vdW-DF3-opt2 predicts that C5H6N2O5 (space group P-1) (at 4 GPa) has a calculated band gap of 2.40 eV.

GGA-PBEsol gives ZnHg2MgS4 (space group R3m) an elastic Debye temperature of 214.5 K.

r²SCAN predicts that B5P2BiSb2 (space group R3m) has a formation energy of 0.28 eV per atom.

HSE predicts that Sr2ZrNi3Sb4 (space group P-4m2) has a formation energy of -0.66 eV per atom.

HSE predicts that thoreaulite (SnTa2O6) (at 20 GPa) has a calculated band gap of 2.23 eV.

HSE06+D3(BJ) predicts that C5H13N3O3 (space group P-1) (+2% biaxial strain in the (001) plane, other dimensions held) has a calculated smallest direct gap of 5.751 eV, an energy relative to the unstrained cell of 0.847 meV/atom and a mean in-plane stress, positive in tension of 0.800 GPa.

GGA-PBEsol predicts that RhRuSr2O6 (space group R-3) has a volume of 11.9 Å³ per atom.

SCAN+rVV10 predicts that Al2In2BP5 (space group Cm) has an electron effective mass of 0.42 electron masses.

DD-r2SCANH predicts that CsICl6 (space group R-3) has a calculated band gap of 4.35 eV.

MACE-MPA-0 (machine-learned potential) predicts that Be4CsAs3 (space group P4/mmm) (remark: without LO-TO splitting) has a highest zone-center phonon of 526 cm⁻¹.

GGA-PBEsol gives open-framework elemental silicon (Si24) (space group Cmcm) (+1.12% shear strain between [010] and [100]) a calculated smallest direct gap of 0.485 eV. When unstrained Si (Cmcm) is measured, the smallest direct gap is 1.51 eV (single crystal, optical absorption).

GGA-PBEsol predicts that ScYO4 (space group Cm) (+0.5% biaxial strain in the (001) plane) has an energy relative to the unstrained cell of 0.373 meV/atom and a mean in-plane stress, positive in tension of 1.276 GPa.

vdW-DF-C09 predicts that Rb4K8SbAsBi2 (space group Imm2) has a calculated band gap of 0.00 eV.

r²SCAN gives Pb6Ge4Se4TeS5 (space group Pm) a mean distance from the Ge site to its 6 nearest neighbours of 2.935 Å.

GGA-PBEsol predicts that Sn4S2SeTe (space group R3m) has a volume of 26.0 Å³ per atom.

SCAN predicts that InCsSe (space group P4/nmm) (remark: doubtful) has a hole mass (harmonic mean over directions) of 1.387 m_e.

r²SCAN gives ZnCdCs4Ge2 (space group C2/m) (-1.5% biaxial strain in the (001) plane) an electron effective mass of 0.52 electron masses.

r2SCAN+rVV10 gives InBN2 (space group P3m1) a volume of 13.1 Å³ per atom.

r2SCAN+rVV10 predicts that V2Mn4GeSi (space group P4/mmm) (P4/mmm order with 100% unlike pairs) (remark: doubtful) has a magnetic moment of 0.25 μB per atom.

HSE06+D3 predicts that TiSHCl (space group R3m) has a calculated band gap of 2.14 eV.

GGA-PBEsol gives IrCoRhV (space group Pmmm) a formation energy of -0.37 eV per atom.

HSE predicts that HgAg2GeSe4 (space group Pmn21) (+2% biaxial strain in the (001) plane) has a calculated smallest direct gap of 0.558 eV.

TM gives Au7V5 (space group C2/m) (remark: doubtful) a magnetic moment of 0.22 μB per atom.

PET-OMAD-S (machine-learned potential) predicts that TaK2SBr5 (space group I4mm) has a lowest optical phonon at the zone centre (negative if imaginary) of -26.53 cm⁻¹.